Ni8FeO9 (space group I4/mmm) was studied in r2SCAN+U, where its magnetic moment equals 0.00 μB per atom.
Within DD-RSH-CAM with spin-orbit coupling, SnZnP2 (space group No. 8) is found to have a calculated band gap of 1.14 eV. Measurements on SnZnP2 (chalcopyrite, I-42d) find a band gap of 1.66 eV (at Γ).
Within r2SCAN, C40 TaSi2 (space group No. 180) is found to have a shear modulus of 157 GPa and a Young's modulus of 373 GPa. Measurements on TaSi2 (P6222) find a shear modulus of 151 GPa (295 K, resonant ultrasound spectroscopy) and a Young's modulus of 337 GPa (293 K).
Ti5Ge4 (space group P63/mcm) was studied in r2SCAN, where its bulk modulus equals 140 GPa.
Within r2SCAN, La3As2Se (space group No. 71) is found to have a bulk modulus of 71 GPa.
ZnDyCsSe3 (space group No. 63) was studied in r2SCAN+rVV10, where its volume equals 29.5 Å³ per atom. In experiments on it, the volume is 29.59 Å³/atom (153 K, diffraction).
A neutral O vacancy in MgAl2SnO6 (space group R3) was studied in r2SCAN, where its change of the net moment by a vacancy equals 0.00 μB.
Within derived from HSE06, and from the study of doping limits (r2SCAN+rVV10, against HSE06's band edges), Ga5AgS8 (space group No. 111) is found to have a span between the two doping limits of 1.22 eV.
VCu3Te4 (space group No. 215) was studied in r2SCANh, where its calculated least direct gap equals 1.44 eV, its calculated band gap with spin-orbit coupling equals 1.15 eV, its density equals 6.03 g/cm³ and its energy above competing phases equals 9 meV/atom.
Interstitial H in Ca3SbAs (space group Pnma) was studied in the study of a defect (r2SCAN+rVV10, against HSE06's band edges), where its defect's formation energy in mid-gap, under the growth that favours it equals 1.20 eV.
BiAuCa2 (space group No. 225) was studied in r2SCAN, where its bulk modulus equals 46 GPa.
AgTlI2 (space group No. 140) was studied in r2SCAN+rVV10, where its magnetic moment equals 0.00 μB per atom.
Within r2SCAN, TaAu3Mg2O6 (space group No. 12) is found to have a volume of 12.9 Å³ per atom.
TaMg2Na3O6 (space group No. 12) was studied in r2SCAN, where its magnetic moment equals 0.00 μB per atom.
Within r2SCAN+rVV10, MgSr2Se3 (space group No. 36) is found to have a magnetic moment of 0.00 μB per atom.
Hf10Pt3B17 (space group P-3m1) was studied in r2SCAN, where its magnetic moment equals 0.00 μB per atom.
Within r2SCAN, Pt5Sb3(041) surface (space group No. 55) (remark: perhaps lowered by a distortion) is found to have a surface energy of 0.54 J/m².
AlYB2O6 (space group No. 15) was studied in HSE06, where its calculated least direct gap equals 7.83 eV.
Ti8Rb2Cs3O18 (space group No. 6) was studied in r2SCAN (remark: the magnetic order is undecided), where its magnetic moment equals 0.03 μB per atom.
Within HSE06, GeSeF2 (space group No. 33) is found to have a calculated least direct gap of 4.24 eV, a calculated band gap with spin-orbit coupling of 4.14 eV, a density of 3.16 g/cm³ and an energy above competing phases of -4 meV/atom.
Within r2SCAN, a neutral missing oxygen atom (V_O) in TiHfLi4O6 (space group No. 15) is found to have a change of the net moment by a vacancy of 0.00 μB.
Nb3Mg2Pb4SbO20 (space group No. 7) was studied in HSE06, where its calculated least direct gap equals 0.82 eV and its calculated band gap with spin-orbit coupling equals 0.85 eV.
Within r2SCAN, Ga7Co8Y9 (space group No. 6) is found to have a density of 6.48 g/cm³, an energy above competing phases of 124 meV/atom, a cohesive energy of 4.32 eV/atom and a states at Fermi level of 0.60 per eV per atom.
BiSc(BO3)2 (space group R-3) was studied in HSE06, where its calculated band gap equals 5.13 eV.